DFT results

| Formula | Space group | System | lab value | Theory | Remark | Result |
|---|---|---|---|---|---|---|
| CuNbS3 | R3c | - | - | MACE-MPA-0+D3(BJ) (machine-learned potential) | - | C11 57.77 GPa; C12 124.7 GPa; C13 57.26 GPa; C33 111.6 GPa; C44 -165.6 GPa |
| GeS (germanium(II) sulfide) | Cmcm | - | GeS (orthorhombic layered alpha-GeS, Pnma): band gap 1.69 eV (0 K, optical absorption) | GW (G0W0@PBEsol) | - | calculated bandgap 0.94 eV |
| Cd3Se2Te | P63mc | - | - | r²SCAN+D4 | doubtful: it includes the strain energy of another functional's geometry | ΔE relative to the P3m1 ordered structure (33% unlike pairs) 0.020 meV atom⁻¹ |
| InAlAsSb | Pmm2 | in the InAlPSb lattice | - | PET-OMat-S (machine-learned potential) | - | Voigt–Reuss–Hill shear modulus 25.46 GPa; polycrystalline Young's modulus (Hill) 67.31 GPa |
| Ag6GaSb | P-6m2 | - | - | r²SCAN+SOC | doubtful: it includes the strain energy of another functional's geometry | ΔHf 0.06 eV/atom |
| K2Sb2HfS6 | P-3 | - | - | DFT-PBEsol | - | volume per atom 26.3 Å³/atom |
| SnSiO4 | Pnc2 | +3.38% shear strain between [001] and [010] | - | DFT-PBE | - | energy relative to the unstrained structure 1.053 meV atom⁻¹; shearing stress (τ) 0.966 GPa |
| Ge2HfSiO6 | P4/mmm | - | - | DFT-PBE | - | mass density 6.302 g/cc; mean nearest-neighbour (NN) spacing 2.007 Å; unit-cell parameter a 3.972 Å; lattice parameter c 7.480 Å; ⟨d⟩ from the Si site to its 6 NNs 1.877 Å |
| WMoN2 | Pmma | - | - | PET-OMat-S (machine-learned potential) | - | incompressibility 351 GPa |
| ZrO2 (zirconium(IV) oxide) | Pnma | - | ZrO2 (P21/c): volume 11.88 Å³/atom (diffraction) | MACE-MPA-0 (machine-learned potential) | - | volume per atom 21.9 Å³/atom |
| TaNbC2 | P-6m2 | - | - | DFT-PBEsol | - | minimum optical phonon frequency ω_min at the Γ point (imaginary modes negative) 160.3 cm-1 |
| wurtzite InP | P63mc | at 1 GPa | InP (zinc blende (B3), F-43m) at ambient pressure: highest zone-centre phonon 306.9 cm⁻¹ (confocal micro-Raman) | Vashishta (force field) | without LO-TO splitting | highest phonon wavenumber at q = 0 (without LO–TO splitting) 363 cm-1 |
| Rb2Ni3S4 | Fmmm | -2.25% uniaxial strain along [010], other dimensions held | - | DFT-PBEsol | doubtful | low-frequency dielectric constant 10.0 |
| WAsBr | P3m1 | - | - | DFT-PBEsol | doubtful: it includes the strain energy of another functional's geometry | ΔHf 0.06 eV/atom |
| MnCoNi6 | Pmm2 | ε = +4.5% along [001], all other strain components zero | - | DFT-PBE | - | magnetization M 1.11 μB/atom |
| FeBi2SnO6 | Cm | - | - | DFT (r2SCAN) | not the ground state | magnetization M 0.40 μB/atom |